Calculations on the (100) CoNiGeSi surface (#4) (thickness t = 9.0 Å) with PW91 (remark: doubtful: it includes the strain energy of another functional's geometry) yield a γ_surf of 0.72 J/m2.
Calculations on the (11-20) Sn2GeSi surface (#160) (6.4 Å film with H-terminated surfaces) with optB86b-vdW (remark: doubtful: it includes the strain energy of another functional's geometry) yield an E_surf with the bulk solid and H2 molecules as reference states of 0.517 J/m2.
With WC, we obtain for Cu_Pt in BaPtSb (#187) (1/8 substitution) (remark: doubtful) a DOS within ~0.4 eV of EF of 0.503 states/eV per atom.
With PBEsol, we obtain for W_Se^0 in a sheet of WSeTe (periodic cell with 36 atoms) (remark: doubtful) a vacuum work function of 4.11 eV.
With PBE, we obtain for the (100) rutile TiO2 surface (#136) (thickness t = 9.3 Å) an EA of 5.28 eV. Experiment gives TiO2 (rutile, P42/mnm) an electron affinity of 3.9 eV (approximate).
With PBEsol, we obtain for ScGaIn2O6 (#146) a conduction-band effective mass of 0.28 m_e.
With PBEsol, we obtain for a neutral Cu-on-Al antisite in Cu2AlSn (P-6m2) (32-atom cell, from the pure elements) (remark: doubtful) an energy of formation of 1.26 eV.
Calculations on a sheet of InSe (#160) (2 ML) with optB88-vdW yield a cleavage energy of 0.29 J/m2.
Calculations on PbGe (#216) with PBE yield a DOS within ~0.4 eV of EF of 0.212 states/eV per atom.
With PBE+D3(BJ), we obtain for the (11-20) Ga2AlB2P5 surface (#160) (thickness t = 7.2 Å) (remark: doubtful: it includes the strain energy of another functional's geometry) a γ_surf of 0.89 J/m2.
With PET-OMAD-S (machine-learned potential), we obtain for the (11-20) surface of In2Ga3As4Sb (R3m) (4.2 Å film) a γ_surf of 0.46 J/m2.
With PBE, we obtain for the (010) W2Mo surface (#69) (thickness t = 8.9 Å) a DOS within ~0.2 eV of EF of 0.772 states/eV per atom.
Calculations on Hf5ZrAl2N2 (#8) with r2SCAN yield a DOS within ~0.4 eV of EF of 0.453 states/eV per atom.
Calculations on AgCuS (Cmcm) with PBE+D3(BJ) yield a calculated smallest direct gap of 0.363 eV. Experiment gives AgCuS (room-temperature orthorhombic (beta), Cmc21) a band gap of 1.25 eV (powder, 300 K, diffuse reflectance).
With PBE, we obtain for the (110) HfCu surface (#221) (thickness t = 4.5 Å) (remark: doubtful: it includes the strain energy of another functional's geometry) a γ_surf of 1.83 J/m2.
Calculations on In4GaP5 (#160) with PBE (remark: without LO-TO splitting) yield a highest-frequency Γ mode without LO–TO splitting of 345 cm^-1.